With rev-vdW-DF2, we obtain for cubic TmPt3 in Pm-3m a ΔH_f of -1.10 eV/atom. When it is measured, the formation enthalpy is -364.4 kJ/mol (powder, direct synthesis calorimetry).